First-principles data

orthorhombic diindium trisulfide (In2S3) (No. 44), uniaxial strain ε = +1% along [100] by mTASK → computed band gap 2.49 eV [experiment: unstrained In2S3 (I41/amd): band gap 2.12 eV (powder, optical characterisation)]